Simulation summary

formula  space group  system  functional  average volume per atom [Å³ per atom]  lab value
SiSe (silicon monoselenide)  Pnma, orthorhombic  -  optB86b-vdW  20.8  -
D03 Ta3W  -  -  r2SCAN  17.4  -
NiPt  Pm-3m  -  PBEsol  12.8  -
V4Si  R-3, rhombohedral  -  r2SCAN  12.9  -
Cu2Mg3O5  C2/m, monoclinic  -  r2SCAN+U  9.6  -
MoOF2  C2, monoclinic  -  r2SCAN+U  16.2  -
SmRu2Al10  Cmcm, orthorhombic  -  r2SCAN  16.2  -
cubic antiperovskite Mg3AsN  -  -  r2SCAN  14.9  -
Mn4Rh3Pt  P4/mmm, tetragonal  -  r2SCAN  14.1  -
NiSn2Te3  Cm  -  r2SCAN+rVV10  28.2  -
AlSeF7  P1, triclinic  ISPIN = 1  r2SCAN  13.2  -
UReO6  P2_1/m, monoclinic  -  r2SCAN+rVV10  15.1  -
Hf2Nb2Fe4Ge3Si4  I4/mmm, tetragonal  -  r2SCAN  14.2  -
NbMoSn2  Cmmm  -  r2SCAN  22.2  -
LiMnO2 (lithium manganese(III) oxide)  Pmmn, orthorhombic  -  HSE06  9.2  volume 9.26 Å³/atom (diffraction)
GaMo3O6  R3, rhombohedral  -  r2SCAN  12.1  -
CaGa2WTe6  P-1, triclinic  -  r2SCAN  32.6  -
Hf3V2C2  I4/mmm  -  r2SCAN  14.9  -
Zn3RuO5  Pmm2, orthorhombic  -  r2SCAN  11.3  -
La3Nb2Ge2  Pmma, orthorhombic  -  r2SCAN  26.2  -
YScO2(O2)  P-1, triclinic  -  r2SCAN  11.7  -
Mo2SiO7  C2  -  r2SCAN+rVV10  12.0  -
BaYCuO3  P2/c, monoclinic  -  r2SCAN  17.7  -
TaV2In  P4/mmm, tetragonal  -  r2SCAN  16.9  -